First-principles data

According to DFT-r2SCAN, GaAl3N4 (Cm) has a volume per atom of 11 Å³/atom.
Experiment gives NiSi2 (Fm-3m) a volume of 13.17 Å³/atom (diffraction). At the DFT-PBEsol level, NiSi2 (Fm-3m) shows a volume per atom of 13 Å³/atom.
As measured, GaP (F-43m) at ambient pressure has a volume of 20.24 Å³/atom (diffraction). According to GFN1-xTB (tight binding), GaP (P-6m2) (at 1.5 GPa) has a volume per atom of 27 Å³/atom.
Experimentally, PbTiO3 (P4mm) has a volume of 12.67 Å³/atom (158 K, diffraction). At the DFT-PBE level, cubic PbTiO3 (started as Pmmm) shows a volume per atom of 13 Å³/atom.
At the LAK level, PbZnS2 (R-3m) (at 6 GPa) shows a volume per atom of 20 Å³/atom.
At the PET-OMat-S (machine-learned potential) level, In4GaSc3N8 (P3m1) shows a volume per atom of 15 Å³/atom.
According to PET-MAD-S 1.6+D3(BJ) (machine-learned potential), SiC3 (P-4m2) has a volume per atom of 8 Å³/atom.
When Rb2PdI6 (Fm-3m) is measured, the volume is 38.87 Å³/atom (diffraction). According to DFT-PBEsol, vacancy-ordered double perovskite Rb2PdI6 has a volume per atom of 37 Å³/atom.
At the DFT-PBEsol level, Mg2GeSiN4 (Pc) (at 2.5 GPa) shows a volume per atom of 11 Å³/atom.
At the DFT-PBEsol level, Hf2ZrNbO8 (Amm2) (+1.5% uniaxial strain along [100]) shows a volume per atom of 11 Å³/atom.
According to SevenNet-0 (machine-learned potential), ScGa2AlN4 (P-42m) (at 16 GPa) has a volume per atom of 11 Å³/atom.
Measurements on HgAl2S4 (I-4) at ambient pressure find a volume of 22.07 Å³/atom (diffraction). According to DFT-PBE, defect chalcopyrite HgAl2S4 (at 2 GPa) has a volume per atom of 22 Å³/atom.
In experiments on MoN (P63mc), the volume is 10.01 Å³/atom (diffraction). At the PBE+SOC level, B1-MoN (Fm-3m) shows a volume per atom of 10 Å³/atom.
As measured, Ni (Fm-3m) at ambient pressure has a volume of 10.94 Å³/atom (293 K, diffraction). At the MACE-MPA-0 (machine-learned potential) level, Ni (I4/mmm) (at 2 GPa) shows a volume per atom of 11 Å³/atom.
At the Tersoff (force field) level, GeSi3 (R3m) (+1.2% uniaxial strain along [0001]) shows a volume per atom of 21 Å³/atom.
According to rev-vdW-DF2, FeCoSeTe (Pmm2) (-1.5% biaxial strain in the (001) plane) has a volume per atom of 19 Å³/atom.